DFT results

At the GFN1-xTB (tight binding) level, Al$_{4}$AsP$_{2}$Sb (Pmm2, #25) (at 1.5 GPa) shows an atomic volume of 21.7 Å^3/atom. According to r2SCAN, ordered Hf$_{0.5}$Ti$_{0.5}$C (P4/mmm, #123) has an elastic stiffness coefficient c$_{33}$ of 529.6 GPa, an elastic stiffness coefficient c$_{44}$ of 182.8 GPa, a ν$_{H}$ of 0.198, a longitudinal acoustic velocity (polycrystalline average) of 7.454 km s⁻¹, a polycrystalline transverse sound velocity of 4.573 km s⁻¹ and an elastic Debye temperature θ$_{D}$ of 667.5 K. According to HSE06@PBE, cesium magnesium fluoride (Pm$\bar{3}$m, #221) (+2.4% (001) biaxial strain, out-of-plane dimension fixed) has a computed band gap of 8.80 eV. At the SevenNet-l3i5 (machine-learned potential) level, AlNb$_{3}$PtW$_{3}$ (R3, #146) shows a bulk modulus K of 202 GPa. At the PET-OMAD-S (machine-learned potential) level, Cu$_{2}$Mg$_{3}$P$_{2}$S (P4/mmm, #123) shows a ΔE$_{f}$ of -0.59 eV per atom. At the LDA level, GeSi3O8 (R3m) (remark: doubtful: it includes the strain energy of another functional's geometry) shows a ΔE$_{f}$ of -2.64 eV per atom. At the PBE level, MgZnSSe (P3m1) (+3% biaxial strain in the (0001) plane) shows an out-of-plane strain ε$_{⊥}$ for the (0001) orientation of -2.045 %. In experiments on BN (hexagonal (h-BN), P63/mmc) at ambient pressure, the band gap is 5.8 eV (reflection). At the GW (G₀W₀@PBE) level, wurtzite boron nitride (at 4 GPa) shows a computed band gap of 6.73 eV. At the PBE level, tetragonal La2CoO4 (I4/mmm) (remark: doubtful) shows a magnetic moment of 0.30 μB/atom. According to PBE, a free-standing 2D crystal of MoSSe has a computed band gap of 1.57 eV. According to PBEsol, CSi$_{3}$ (P3m1, #156) (+1% biaxial strain parallel to (0001)) has a D(E) averaged from about 0.2 eV below to about 0.2 eV above E$_{F}$ of 0.180 states/eV per atom, a strain energy E$_{s}$ of 1.368 meV per atom and a mean biaxial stress (tension positive) of 2.028 GPa. According to SevenNet-0+D3(BJ) (machine-learned potential), CdHgSTe (P3m1, #156) has a ΔE$_{f}$ of -0.28 eV per atom. At the LDA level, α-silicon nitride (-1.5% biaxial strain parallel to (0001)) shows a hole effective mass (harmonic mean over directions) of 1.511 m_0. According to r2SCAN, AlCoCu$_{2}$ (P$\bar{3}$m1, #164) (uniaxial strain ε = +1.5% along [0001]) has a magnetic moment of 0.00 μB/atom. According to MACE-MPA-0 (machine-learned potential), magnesium cobaltite (Fd$\bar{3}$m, #227) (Fd-3m symmetry before optimization) has an atomic volume of 10.0 Å^3/atom. At the PBEsol level, Co$_{2}$MoSi$_{2}$V (Pmn2$_{1}$, #31) shows a D(E) averaged from about 0.4 eV below to about 0.4 eV above E$_{F}$ of 0.737 states/eV per atom. According to PET-OMat-S (machine-learned potential), AlO$_{4}$Ru$_{2}$ (Fd$\bar{3}$m, #227) has an isotropic shear modulus μ (Hill approximation) of 31.02 GPa, a VRH Young's modulus of 88.66 GPa, an elastic stiffness coefficient c$_{11}$ of 333.9 GPa, an elastic stiffness coefficient c$_{12}$ of 145.8 GPa, an elastic stiffness coefficient c$_{44}$ of 11.40 GPa and a ν$_{H}$ of 0.429. At the PBE level, Mn$_{2}$Ni$_{15}$Sm$_{2}$ (R$\bar{3}$m, #166) (remark: 4f levels left out) shows a computed E$_{g}$ sampled on the k-grid (possibly larger than the full-zone gap, set to 0 when less than 0.1 eV) of 0.00 eV. At the WC level, AlBN2 (P3m1) shows a computed smallest direct gap of 4.896 eV. At the PBE level, HfN$_{3}$NbZr (I4mm, #107) (+1.6% biaxial strain parallel to (001)) shows a lattice parameter a of 3.244 Å, a lattice parameter c of 13.53 Å, a density ρ of 9.442 g/cm^3, an average nearest-neighbour interatomic distance of 2.219 Å, a minimum first-shell distance around N of 2.152 Å and a maximum first-shell bond length around nitrogen of 2.354 Å. At the SevenNet-l3i5 (machine-learned potential) level, In3Te2S (P-3m1) shows a softest optical mode frequency at q = 0 (negative if unstable) of 46.28 1/cm. At the PBEsol level, iron monoantimonide (Cmcm, #63) (+0.5% biaxial strain parallel to (001)) shows a computed band gap of 0.00 eV. In the lab, Na2PdC2 (P-3m1) at ambient pressure shows a smallest direct gap of 2.09 eV (powder, diffuse reflectance). According to rSCAN, Na2PdC2 (P-3m1) (at 10 GPa) has a computed band gap of 0.67 eV. According to PBEsol, ordered CdS$_{0.5}$Se$_{0.5}$ (R3m, #160) (+0.5% biaxial strain parallel to (0001)) has a hole effective mass (harmonic mean over directions) of 0.191 m_0, a strain energy E$_{s}$ of 0.248 meV per atom and a mean biaxial stress (tension positive) of 0.458 GPa.